Calculated properties

compound, symmetry, theory, result, measured
Zr3GaN, Cmcm, DFT (r2SCAN), ρλ along the worst axis 45.2 ×10⁻¹⁶ Ω m², -
Pd2Pt6Sn, P42/mnm, DFT (r2SCAN), total DOS at the Fermi energy calculated with SOC 0.87 per eV per atom, -
hexagonal LaPt4Zn, P-6m2, DFT (r2SCAN), unscreened intraband plasma energy 3.86 eV; lowest unscreened intraband plasma energy over electric-field directions 3.47 eV; LSPR quality factor −ε′/ε″ (λ = 633 nm) 0.10; solar absorptance αs (opaque) 41 %; T_vis of a 10 nm film 23 %; energy width ΔE of the hyperbolic window 0.00 eV, -
monoclinic CsFe2Br8, C2/m, r2SCAN+U+rVV10, N_3d(EF) of Fe in states/(eV·Fe atom) 0.021; N_4p(EF) of Br in states/(eV·Br atom) 0.15, -
trigonal Sr6AgAu, P-31c, DFT (r2SCAN), electric field gradient (EFG) Vzz at strontium nuclei -4.76 ×10²¹ V/m²; electric field gradient asymmetry η at the strontium nucleus 0.38; abs(CQ) for Sr 35.1 MHz; position of the highest-frequency peak in the strontium NQR spectrum 5.79 MHz; electric field gradient (EFG) Vzz at silver nuclei 0.93 ×10²¹ V/m²; electric field gradient asymmetry η at the silver nucleus 0.00, -
monoclinic La6RuTe5, C2/m, hybrid DFT (HSE06), calculated Eg 0.00 eV, -
monoclinic SrTeO3 (strontium tellurite), C2, DFT (r2SCAN), formation enthalpy -2.10 eV/atom, -
tetragonal CaLa2Rh2, P4/mbm, DFT (r2SCAN), calculated Eg 0.00 eV, -
tetragonal SrMg2Au4, I4/mmm, DFT (r2SCAN), real relative permittivity (n² − k²) at 633 nm -8.6; dielectric loss factor ε″ at 633 nm wavelength 23, -
cubic Sc12Ni6Ga, Im-3, DFT (r2SCAN), mean atoms-in-molecules (AIM) basin volume for Sc 14.0 Å3; mean atoms-in-molecules (AIM) basin volume for Ni 24.0 Å3; mean atoms-in-molecules (AIM) basin volume for Ga 37.8 Å3, -
hexagonal CaMnGe3, P6_3/mmc, DFT (r2SCAN), Drude plasma energy ħΩ_p 3.05 eV; root mean square (RMS) electron velocity on the Fermi surface 5.31 ×10⁵ m/s; product of resistivity and mean free path 29.5 ×10⁻¹⁶ Ω m²; min. plasma freq. 2.93 eV; largest principal plasma frequency 3.29 eV; resistivity scaling figure of merit ρλ for the best axis 23.6 ×10⁻¹⁶ Ω m², -
monoclinic C7H5O2I, P2_1, r2SCAN+rVV10, electron effective mass 5.60 mₑ, -
orthorhombic Y3BSe6, Cmc2_1, DFT (r2SCAN), r²SCAN bandgap excluding SOC 1.88 eV, -
monoclinic C6H12CuN4OS2, Cc, r2SCAN+rVV10, mean atomic volume 10.7 Å³ per atom, "volume 11.28 Å³/atom (293 K, diffraction)"
Ag2As3Se6, C2/m, DFT (r2SCAN), imaginary part of the interband dielectric function at 3 eV 34; imaginary part of the interband dielectric function at 5 eV 4.1, -
orthorhombic Hf2Ti3In3, Immm, DFT (r2SCAN), ρλ along the worst axis 41.6 ×10⁻¹⁶ Ω m², -
trigonal Rb3LiZn2F8, P-3m1, r2SCAN + spin-orbit coupling, r2SCAN band gap with spin-orbit coupling 5.66 eV, -
monoclinic NaPb2NpBr8, P2/m, r2SCAN+U, mean atomic volume 36.0 Å³ per atom, -
orthorhombic RbGaH2, Pnma, hybrid DFT (HSE06), calculated Eg 2.11 eV, -
Sc8Zn, I4/mmm, DFT (r2SCAN), density of states at the Fermi level 1.13 per eV per atom, -
K4RhO5, I4, DFT (r2SCAN), formation enthalpy -1.26 eV/atom, -
tetragonal EuIr2Ge2, I4/mmm, DFT (r2SCAN), ⟨q_Bader⟩(Eu) 1.41 e; ⟨q_Bader⟩(Ir) -0.84 e; ⟨q_Bader⟩(Ge) 0.13 e, -
orthorhombic ZrNbAs, Pnma, DFT (r2SCAN), L* (CIELAB colour) 78; CIELAB red-green coordinate a* -1; CIE b* 4; C* 4, -
tetragonal Y2Pd4AuGe3, P-4m2, DFT (r2SCAN), volume-normalised absorption cross-section of a small spherical particle in water over 400–700 nm 25 μm²/μm³; volume-normalised absorption cross-section of a small spherical particle in water over 700–1350 nm 5.0 μm²/μm³, -